First-principles data

r²SCAN gives BaSe3 [#63] a calculated lowest direct bandgap of 0.448 eV. In the lab, BaSe3 (P-421m) shows a smallest direct gap of 1.7 eV (powder, optical absorption edge).

HSE gives ZrNiGe half-Heusler(110) surface (4.1 Å film) a calculated lowest direct bandgap of 0.741 eV.

HISS gives Mg2GeO4(010) surface [#55] (4.5 Å film) a calculated lowest direct bandgap of 5.479 eV. In experiments on Mg2GeO4 (spinel, Fd-3m), the optical gap is 5.1 eV (film, spectroscopic ellipsometry).

HSE gives ordered Ga0.6Al0.4Sb(100) surface [#5] (4.8 Å film) a calculated lowest direct bandgap of 0.414 eV. Experiment gives Ga0.6Al0.4Sb (alloy, F-43m) a band gap of 1.16 eV (300 K, cast ingot, p-type 8.6e17 to 2.8e18 cm-3, optical).

optB88-vdW predicts that LiZnPO4 [I-4] has a calculated lowest direct bandgap of 5.174 eV.

HSE predicts that ilmenite-type ZnTiO3(10-11) surface [#148] (16.7 Å film) has a calculated lowest direct bandgap of 4.686 eV. When bulk ZnTiO3 (R-3) is measured, the band gap is 3.1 eV.

HSE06+D3(BJ) predicts that a two-dimensional crystal of PtTe2 [#186] (2 layers) (remark: doubtful) has a calculated lowest direct bandgap of 1.140 eV. When PtTe2 (1T monolayer, P-3m1) is measured, the band gap is 0.51 eV (monolayer, film, scanning tunneling spectroscopy).

HSE gives InGaTe3(001) surface [#14] (22.1 Å film) a calculated lowest direct bandgap of 1.553 eV.